Calculated properties

LiMg2Ga intermetallic (Fm-3m), pH: 7 | a Pourbaix diagram (r2SCAN, with tabulated energies of ions and oxides) | driving force to decompose in water at pH 7 and 1.23 V 5.49 eV per atom | share of its atoms other than O and H that dissolve or leave as gas at pH 7 and 1.23 V 75 % | volume of the solids with oxygen that it turns into at pH 7 and 1.23 V, over its own 0.4
Ge2TeSe (P21/m) | DFT-HSE06 | calculated band gap 1.00 eV
yttrium thorium hydride (Y2ThH9) (Immm) | DFT-r2SCAN | formation energy -0.58 eV per atom
strontium cobalt hydride (Sr2CoH6) (Fm-3m) | DFT-r2SCAN | magnetic moment 0.00 μB per atom
Sr5Ag6Te2 (P-3m1) | r2SCAN+rVV10 | spin polarisation of the current, negative for the minority spin 0.0 % | root-mean-square Fermi velocity 7.81 10⁵ m/s | lowest plasma frequency of any direction 0.53 eV | resistivity times mean free path 28.4 10⁻¹⁶ Ω m² | resistivity times mean free path, along the best axis 19.2 10⁻¹⁶ Ω m² | resistivity times mean free path, along the worst axis 709.0 10⁻¹⁶ Ω m²
Sc3YGe2C (P4/mmm) | DFT-r2SCAN | formation energy -0.94 eV per atom
potassium disilicate (Aea2), gap: G0W0 | the Bethe-Salpeter equation (on r2SCAN's bands, from G0W0's gap) | calculated photon energy of the first bright exciton (counted from G0W0's gap) 6.55 eV
lanthanum hafnium antimonide (La3HfSb5) (P63/mcm) | r2SCAN+rVV10 | density 7.85 g/cm³ | energy above competing phases -37 meV/atom | cohesive energy 4.92 eV/atom | states at Fermi level 0.30 per eV per atom
CuMgScAsP (P3m1) | DFT-r2SCAN | density 4.38 g/cm³ | cohesive energy 4.07 eV/atom
antiperovskite Ca3SnO (Pm-3m), temperature: 300 | self-consistent phonons (a learned potential corrected by r2SCAN, on DFT's structure as the potential relaxed it when warm) | lowest static frequency in the superlattice at 300 K by SCPH in a potential corrected to r2SCAN 59 cm⁻¹ | static frequency of the softest mode that doubles the cell at 300 K by SCPH in a potential corrected to r2SCAN 74 cm⁻¹ | static frequency of the lowest optical mode at Γ at 300 K by SCPH in a potential corrected to r2SCAN 122 cm⁻¹ | static frequency of the lowest optical mode at Γ, if it's polar, at 300 K by SCPH in a potential corrected to r2SCAN 122 cm⁻¹ | anharmonicity σ at 300 K by SCPH in a potential corrected to r2SCAN 0.20 | volume at 300 K by SCPH in a potential corrected to r2SCAN 22.69 Å³ per atom; vs measured: volume 22.59 Å³/atom (diffraction)
magnesium cyanamide (R-3m) | DD-r2SCANH | excess of the least direct gap over the band gap by DD-r2SCANH 0.70 eV
HfTiMo intermetallic (P3m1) | DFT-r2SCAN | density 9.99 g/cm³ | energy above competing phases 86 meV/atom | cohesive energy 5.56 eV/atom | states at Fermi level 0.85 per eV per atom